DFT results

With MACE-MPA-0 (machine-learned potential), we obtain for Ti2Nb2Ge3 in R-3m, #166 (remark: doubtful: it relaxed to a cell whose proportions differ from the given one's by over 8%) a cell volume per atom of 17.8 Å3/atom.
Calculations on SrZnBiF in P4/nmm, #129 ((001) plane strained biaxially by +1%) with DFT-r2SCAN yield a cell volume per atom of 23.0 Å3/atom.
Calculations on PbCO3 in Pmmn with DFT-HSE06 yield a cell volume per atom of 13.0 Å3/atom. As measured, PbCO3 (Pnma) has a volume of 13.54 Å³/atom (diffraction).
Calculations on LuScSi in I4/mmm, #139 with MACE-MPA-0 (machine-learned potential) (remark: without LO-TO splitting) yield a highest optical phonon frequency at Γ of 264 cm⁻¹.
Calculations on TaCl3Br in C2/m with DFT (LDA) yield a conduction-band effective mass of 1.39 m0.
Calculations on Pb4Ga4GeS12 in P-421c, #114 ((001) plane strained biaxially by +3.6%) with PET-OMAD-S (machine-learned potential) yield a cell volume per atom of 24.2 Å3/atom. Experimentally, unstrained Pb4Ga4GeS12 (P-421c) has a volume of 23.43 Å³/atom (293 K, diffraction).
With sX-LDA, we obtain for GaAl5P5As in P3m1, #156 ((0001) plane strained biaxially by -1.2%) a calculated minimum vertical band gap of 2.468 eV.
Calculations on Zr6ZnSb2 in P-62m, #189 with DFT-r2SCAN yield a density of states within about 0.2 eV of the Fermi energy of 0.538 states/eV per atom.
Calculations on CoCl2 in P-3m1, #164 with r²SCAN+rVV10 yield a crystal density of 3.544 g/cc, an average distance from each atom to its closest neighbor of 2.426 Å, a cell length a of 3.519 Å, a c lattice constant of 5.672 Å and a shortest Co nearest-neighbor distance of 2.426 Å. In the lab, CoCl2 (R-3m) shows a density of 3.348 g/cm³ (given as specific gravity).
With MS2, we obtain for AuCuSb in F-43m, #216 a formation energy of 0.04 eV atom⁻¹.
Calculations on CoNi5Te8 in F-43m, #216 with DFT-r2SCAN yield a cell volume per atom of 21.4 Å3/atom.
Calculations on CdScRhPt in F-43m, #216 with DFT-PBEsol yield a calculated bandgap energy of 0.00 eV.